{"formula": "KAg2PCl6", "sg": "R3", "case": "(0001) biaxial strain, ε = +3%", "xc": "PBEsol", "E_strain [meV per atom]": 2.602, "mean biaxial stress (tension positive) [GPa]": 0.471}
{"formula": "Sr2HfAsO6", "sg": "P21/c", "xc": "PBEsol", "electronic density of states near the Fermi level (within about 0.4 eV) [states/eV per atom]": 0.186}
{"formula": "SrMnIn3", "sg": "Pm-3m", "case": "+2% uniaxial strain parallel to [001]", "xc": "r²SCAN+rVV10", "net magnetization [μ_B/atom]": 0.00}
{"formula": "CrRh6Ag", "sg": "P4/mmm", "xc": "PBEsol", "calculated density [g/cm^3]": 11.88, "mean nearest-neighbour distance [Å]": 2.622, "lattice parameter a [Å]": 3.781, "c-axis length [Å]": 7.600, "average Ag-site bond length (12 nearest neighbors) [Å]": 2.730}
{"formula": "Cu2VTe3", "sg": "P21/m", "xc": "r²SCAN+D3(BJ)", "net magnetization [μ_B/atom]": 0.22}
{"formula": "Au3InBi", "sg": "P3m1", "case": "(0001) biaxial strain, ε = +2%", "xc": "WC", "remark": "doubtful", "E_strain [meV per atom]": 7.311}
{"formula": "Mn4CuAgGa2", "sg": "Pm", "xc": "PET-OMat-S (machine-learned potential)", "volume per atom [Å3/atom]": 13.0}
{"formula": "Cs2ThI6", "sg": "Fm-3m", "xc": "HSE06", "remark": "doubtful: it includes the strain energy of another functional's geometry", "ΔHf [eV per atom]": -1.67}
{"formula": "PtPd3Ni4", "sg": "I4/mmm", "case": "(001) biaxial strain, ε = -1.5%", "xc": "EAM (force field)", "volume per atom [Å3/atom]": 12.8}
{"formula": "CoIn2", "sg": "Fddd", "case": "at a pressure of 2.5 GPa", "xc": "PBEsol", "volume per atom [Å3/atom]": 17.3, "experimental value": "CoIn2 (Fddd) at ambient pressure: volume = 18.46 Å³/atom (diffraction)"}
{"formula": "GeCl2F3I", "sg": "Cmce", "case": "at a pressure of 0.5 GPa", "xc": "rVV10", "lattice parameter a [Å]": 6.304, "lattice parameter b [Å]": 8.268, "c-axis length [Å]": 23.80, "calculated density [g/cm^3]": 3.506, "mean nearest-neighbour distance [Å]": 2.074, "average Ge-site bond length (3 nearest neighbors) [Å]": 1.729}
{"formula": "ScCu2GeP", "sg": "I4mm", "case": "constrained to the YCu2GeP lattice", "xc": "PBEsol+U+SOC", "electronic density of states near the Fermi level (within about 0.2 eV) [states/eV per atom]": 0.497}